First-principles data

formula & symmetry & method & bulk modulus [GPa] & expt. \\
\hline
Sr4SbBr5 & C2/m & DFT (PBEsol) & 14 & - \\
Ca2AsCl & P4/mmm & vdW-DF2 & 41 & - \\
RbCdBiBr3Cl3 & P1 & PET-OMAD-S (machine-learned potential) & 11 & - \\
Ta2V3CN4 & P3m1 & MACE-MPA-0 (machine-learned potential) & 310 & - \\
KLi2SbSe4 & I-42m & PET-OMat-S (machine-learned potential) & 20 & - \\
Cd2Sn2As2BiSb & C2 & DFT (PBEsol) & 43 & - \\
CaLaAuCu & F-43m & DFT-LDA & 70 & - \\
Mg2TiO4 & C2/m & DFT (PBEsol) & 142 & Mg2TiO4 (cubic inverse spinel, Fd-3m): bulk modulus = 148 GPa (powder, 300 K, high-pressure XRD) \\